Calculated properties

CaIrSi (P4/nmm, No. 129) was studied in r2SCAN, where its electric field gradient V_zz at Ir equals 7.12 ×10²¹ V/m² and its electric field gradient asymmetry η at the iridium nucleus equals 0.00.

ScNiRhPt (Pmmm, No. 47) was studied in r2SCAN with spin–orbit coupling, where its μ_orb of Sc (spins ∥ c) equals 0.001 μB, its μ_orb of Ni (spins ∥ c) equals 0.020 μB, its μ_orb of Rh (spins ∥ c) equals 0.028 μB, its Sc orbital magnetic moment (spin quantization axis along b) equals 0.003 μB and its Ni orbital magnetic moment (spin quantization axis along b) equals 0.048 μB.

ZrW2Fe9 (R-3m) was studied in r2SCAN with spin–orbit coupling, where its μ_orb of Zr (spins ∥ c) equals -0.019 μB, its μ_orb of W (spins ∥ c) equals 0.049 μB, its Zr orbital moment for magnetization along the a axis equals -0.026 μB and its W orbital moment for magnetization along the a axis equals 0.061 μB.

Within HSE06, In vacancy in CuZn2InSe4 (I-42m) is found to have an E(0/-1) - E_VBM of 0.56 eV and an E_CBM - E(0/-1) of 0.87 eV.

Within r2SCAN+rVV10, Li(O₂)₄ (R-3m, No. 166) is found to have a net magnetization of 0.3 Bohr magnetons per atom.

potassium manganese trichloride (KMnCl₃) (Pnma, No. 62) was studied in r2SCAN+U, where its Neel temperature equals 2.5 K and its T_MFA equals 12 K. In experiments on it, the Néel temperature is 100 K (roughly).

Rh₂CrIn (Fm-3m, No. 225) was studied in r2SCAN with spin–orbit coupling, where its anisotropy constant K equals 0.45 MJ/m³ and its magnetocrystalline anisotropy energy equals 0.17 meV per magnetic atom.

BaSrAl₄O₈ (Imm2, No. 44) was studied in r2SCAN, where its index of refraction for a-polarized light equals 1.696, its refractive index for light polarized along the b axis equals 1.708 and its n (E ∥ c) equals 1.691.